Simulation summary

## HfMoO4 [P21/c]
r2SCAN results
remark: doubtful: it includes the strain energy of another functional's geometry
ΔE_f: -2.94 eV/atom

## Ni₄ErY₃Sb₄ [P4̄3m]
PBEsol results
ΔE_f: -0.93 eV/atom

## RuTaN₂ [P3̄m1]
r2SCAN+D3(BJ)-ATM+SOC results
remark: doubtful: it includes the strain energy of another functional's geometry
ΔE_f: -0.41 eV/atom

## TiBi₂LaO₆ [P3m1]
r2SCAN+rVV10 results
remark: doubtful: it includes the strain energy of another functional's geometry
ΔE_f: -2.24 eV/atom

## copper indium oxide (CuInO₂) [P4mm]
r2SCAN results
ΔE_f: -0.84 eV/atom

## Mg5S3Se2 [R3m]
LDA results
ΔE_f: -1.32 eV/atom

## ordered Sn₀.₅Ge₀.₃Si₀.₂ [Cm]
PET-MAD-S 1.6 (machine-learned potential) results
ΔE_f: 0.09 eV/atom

## AsSb₃Se₃Te₃ [R3m]
rev-vdW-DF2 results
remark: doubtful: it includes the strain energy of another functional's geometry
ΔE_f: -0.11 eV/atom

## NiCo2Sn2 [P3m1]
MACE-MPA-0 (machine-learned potential) results
ΔE_f: -0.02 eV/atom

## rutile germanium oxide [P4₂/mnm]
PW91 results
ΔE_f: -1.63 eV/atom
expt.: formation enthalpy = -580.1 kJ/mol (298.15 K)

## cadmium indium selenide (CdIn₂Se₄) [I4̄m2]
PBE+D3(BJ) results
ΔE_f: -0.37 eV/atom

## CoTiSi [P6̄2m]
LDA results
remark: doubtful: it includes the strain energy of another functional's geometry
ΔE_f: -0.87 eV/atom

## SnAg₂Tl₂S₄ [Ibam]
MACE-MPA-0 (machine-learned potential) results
ΔE_f: -0.31 eV/atom

## KSr2AsI2 [P-6m2]
PET-MAD-S 1.6 (machine-learned potential) results
ΔE_f: -1.69 eV/atom

## ZnPbSSe [P3m1]
PBEsol results
ΔE_f: -0.47 eV/atom

## Sc₂Se₂Te [R3̄m]
r2SCAN+rVV10 results
ΔE_f: -1.73 eV/atom

## Ta₂I [C2/m]
LAK results
remark: doubtful: it includes the strain energy of another functional's geometry
ΔE_f: 0.56 eV/atom

## Mg2HfZrO6 [Fm-3m]
PBE results
remark: doubtful: it includes the strain energy of another functional's geometry
ΔE_f: -2.60 eV/atom

## ordered In₀.₈Ga₀.₂P₀.₄As₀.₆ [R3m]
PET-MAD-S 1.6 (machine-learned potential) results
ΔE_f: -0.38 eV/atom

## BaHgOSe [Pm]
PBE results
ΔE_f: -1.28 eV/atom

## Ti₂Pb₃S₇ [I4/mmm]
r2SCAN results
remark: doubtful: it includes the strain energy of another functional's geometry
ΔE_f: -0.92 eV/atom

## L12 PtNi₃
PBEsol results
ΔE_f: -0.07 eV/atom

## Al₂ScYO₆ [P2₁/c]
MACE-MPA-0 (machine-learned potential) results
ΔE_f: -3.23 eV/atom

## FeZr₆TeS [P6̄]
PET-OMat-S (machine-learned potential) results
ΔE_f: -0.63 eV/atom

## barium iron tantalate (Ba₂FeTaO₆) [P4/mmm]
LDA results
remark: not the ground state; doubtful: it includes the strain energy of another functional's geometry
ΔE_f: -2.93 eV/atom

## ordered Cd₂Sn₀.₅Si₀.₅O₄ [C2/m]
revPBE+D3(BJ) results
remark: doubtful: it includes the strain energy of another functional's geometry
ΔE_f: -1.42 eV/atom

## Al₂ScYN₄ [Pmmm]
AM05 results
remark: doubtful: it includes the strain energy of another functional's geometry
ΔE_f: -1.42 eV/atom

## Co₃FeErB [P6/mmm]
PBE results
ΔE_f: -0.34 eV/atom

## FeCu2 [Fm-3m]
r2SCAN results
ΔE_f: 0.66 eV/atom

## ordered HgS₀.₈Se₀.₂ [R3m]
PBE results
ΔE_f: -0.14 eV/atom

## Mo2SeTe3 [Imm2]
PBE results
remark: doubtful: it includes the strain energy of another functional's geometry
ΔE_f: -0.31 eV/atom

## ReMoS2Se2 [P3m1]
r2SCAN results
remark: doubtful: it includes the strain energy of another functional's geometry
ΔE_f: -0.52 eV/atom